Computed values

rock-salt PbSe (space group Fm-3m) (+1.6% biaxial strain in the (001) plane) was studied in GFN1-xTB (tight binding), where its volume equals 26.8 Å³/atom. In experiments on unstrained PbSe (Fm-3m), the volume is 28.67 Å³/atom (298 K, diffraction).
ordered MgSn0.5Ge0.5O3 (space group R3) was studied in rigid-ion Morse (force field), where its Hill shear modulus equals 78.96 GPa, its aggregate Young's modulus Y (VRH) equals 204.3 GPa, its elastic stiffness c11 equals 328.5 GPa, its elastic stiffness c12 equals 130.3 GPa, its elastic stiffness c13 equals 85.13 GPa and its elastic stiffness c33 equals 251.3 GPa.
A nanosheet of Sn3Se5Te was studied in r2SCAN meta-GGA (remark: doubtful), where its EA equals 5.19 eV.
MoGeSi (space group P4/mmm) ((001)-plane biaxial strain: +1.5%) was studied in DFT (PBE), where its volume equals 14.8 Å³/atom.
Within PBE0@PBE, rhombohedral BiAlO3 (space group R3c) (at 2.5 GPa, started as P1) is found to have a calculated lowest direct band-gap energy E_dir of 5.011 eV.
Within DFT (PBEsol), 15R-ZnS (space group R3m) is found to have a calculated lowest direct band-gap energy E_dir of 2.115 eV. Experimentally, ZnS (zincblende, F-43m) has a band gap of 3.68 eV (300 K).
Within DFT (PBEsol), ordered Mg0.5Zn0.5Se (space group R-3m) is found to have a ΔHf of -0.81 eV atom⁻¹.
Within r2SCAN meta-GGA, ordered W0.8Mo0.2C (space group Cm) (at 20 GPa) is found to have a unit cell dimension a of 7.488 Å, a cell length b of 2.867 Å, a length of lattice vector c of 9.759 Å, a mass density of 14.84 g cm⁻³, a ⟨dNN⟩ of 2.166 Å and a min. C–1NN distance of 2.161 Å.